Calculated properties

When undoped CsAuI4O12 (C2) is measured, the band gap is 2.6 eV. A neutral I monovacancy (site 1 of 2) in CsAuI4O12 (space group C2) (36-atom cell) was studied in B3LYP, where its computed widest gap near the Fermi level equals 2.751 eV, its computed gap between filled and empty levels equals 2.751 eV, its net spin moment of the cell equals 1 μB and its largest spin moment on one atom equals 0.460 μB.
Within r²SCAN, S substituting for O in Ba2Y2Ge2O (space group I4/mmm) (1 in 5) (remark: doubtful) is found to have a substitution energy of 2.8 eV.
Cd2MnNbO6 (space group C2) was studied in r²SCAN (remark: not the ground state), where its shear modulus (Hill average) equals 74.24 GPa, its Young's modulus (Hill average) equals 193.0 GPa, its largest spin moment on one atom equals 3.407 μB, its Poisson's ratio (Hill average) equals 0.300, its longitudinal speed of sound in a polycrystal equals 6.237 km/s and its transverse speed of sound in a polycrystal equals 3.336 km/s.
Zn replacing Al (next to 2 Ir and 6 Rh) in IrRh5Al6 (space group C2/m) (1 in 18) was studied in BEEF-vdW (remark: doubtful: it includes the strain energy of another functional's geometry), where its substitution energy equals 0.9 eV.
A neutral Sb-on-Al antisite (next to 3 As and 1 Sb) in Ga5Al2As4Sb3 (space group P1) (42-atom cell) was studied in GGA-PBEsol (remark: doubtful), where its net spin moment of the cell equals 0.346 μB and its largest spin moment on one atom equals 0.046 μB.
Cl replacing O (site 1 of 3) in La438 (La4Ni3O8) (space group Fmmm) (1 in 16) was studied in GGA-PBEsol (remark: doubtful: the cells may be in different spin or electronic states, so their differences needn't come from the stated change), where its net spin moment of the cell equals 1.864 μB.
The (110) surface of Fe5Pt4Pd (space group P4/mmm) (3.8 Å film) was studied in r²SCAN, where its surface energy equals 2.2 J/m2.
Within r²SCAN, the (100) surface of Tl2HgGeTe4 (space group I-42m) (4.2 Å film) is found to have a surface energy of 0.2 J/m2.
Sn4Ge6S2Te5Se3 (space group Pm) was studied in MACE-MPA-0 (machine-learned potential), where its volume equals 28 Å³/atom.
Ag3Br5 (space group C2/m) was studied in PET-OMat-S (machine-learned potential), where its shear modulus (Hill average) equals 5.73 GPa, its Young's modulus (Hill average) equals 14.60 GPa, its highest zone-centre vibration of the computed cell equals 203.5 cm⁻¹, its Poisson's ratio (Hill average) equals 0.274, its longitudinal speed of sound in a polycrystal equals 1.950 km/s and its transverse speed of sound in a polycrystal equals 1.088 km/s.
A neutral Ag monovacancy in Mg5Ag2Zn (space group Pbam) (32-atom cell) was studied in r²SCAN, where its density of states within about 0.4 eV of the Fermi level equals 0.283 states/eV per atom.
Within rVV10, HfZrTaTe2Se4 (space group Cm) is found to have a density of states within about 0.4 eV of the Fermi level of 0.453 states/eV per atom and an energy of mixing from HfZrTaTe6 and HfZrTaSe6 in the Cm structure of 14.86 meV/atom.
The (010) surface of Pt5In (space group Cmmm) (11.9 Å film) was studied in r²SCAN, where its work function equals 5.5 eV.
A neutral Pb vacancy in La2PbCl2 (space group P-3m1) (30-atom cell) was studied in rVV10 (remark: doubtful), where its net spin moment of the cell equals 0.144 μB and its largest spin moment on one atom equals 0.011 μB.
Within HSE, a two-dimensional (2D) nanosheet of Sb2SSeTe is found to have an ionization energy of 5.4 eV.
The (010) surface of iridium monosilicide (IrSi) (space group P21/c) (6.8 Å film) was studied in BEEF-vdW, where its density of states within about 0.2 eV of the Fermi level equals 0.321 states/eV per atom.
The (11-20) surface of KMg2Cd2As3 (space group R-3m) (4.4 Å film) was studied in HSE, where its computed smallest direct gap equals 1.935 eV.
Au replacing Ag in NiAgCu2In2 (space group P3m1) (1 in 6) was studied in DFT-LDA (remark: doubtful: it includes the strain energy of another functional's geometry), where its substitution energy equals -0.4 eV.
Within HSEsol, the (11-20) surface of Sr2PtNiO6 (space group R-3) (8.3 Å film) (remark: doubtful) is found to have an electron affinity of 6.1 eV.
Within PBEsol+U, CaLa5S8 (space group I-4) is found to have a density of states within about 0.4 eV of the Fermi level of 0.512 states/eV per atom.
Within HSE, Si replacing Ga in Hf3Co3Ga (space group Cmcm) (1 in 6) (remark: doubtful: it includes the strain energy of another functional's geometry) is found to have a substitution energy of -0.4 eV.
Within MACE-MPA-0+D3(BJ) (machine-learned potential), the (100) surface of CdHg2S3 (space group I-4m2) (6.2 Å film) is found to have a surface energy of 0.4 J/m2.
MgPt4PdSb (space group P4/mmm) was studied in r²SCAN, where its density of states within about 0.4 eV of the Fermi level equals 0.380 states/eV per atom.
Within PET-OMAD-S (machine-learned potential), Ca substituting for Sr in Sr2Pt3AgAl4 (space group P-4m2) (1 in 8) is found to have a substitution energy of -0.1 eV.